Calculated properties

stolzite (PbWO4); HSE; calculated least direct gap 4.44 eV; calculated band gap with spin-orbit coupling 4.07 eV [experiment: band gap 3.9 eV (scheelite), optical gap 4.2 eV (room-temperature reflectance maximum)]
InGeSe (space group R-3m, #166); r2SCAN+rVV10; lattice thermal conductivity along a at 300 K by the Boltzmann equation in r2SCAN 16.22 W/(m K); lattice thermal conductivity along b at 300 K by the Boltzmann equation in r2SCAN 16.22 W/(m K); lattice thermal conductivity along c at 300 K by the Boltzmann equation in r2SCAN 1.93 W/(m K); free path beyond which half of the heat is carried at 300 K by the Boltzmann equation in r2SCAN 93.9 nm; mean lattice thermal conductivity with one isotope of each element at 300 K by the Boltzmann equation in r2SCAN 11.97 W/(m K); share of the heat-carrying phonons' scattering that is by four-phonon collisions at 300 K by the Boltzmann equation in r2SCAN 13.0 %